How well do first-principles methods describe Sm2(CN2)3 (C2/m)?

Highest zone-center phonon (calculated without LO-TO splitting). In the lab it is 2023 cm⁻¹ (infrared). Calculations give 2086 cm⁻¹ with r2SCAN.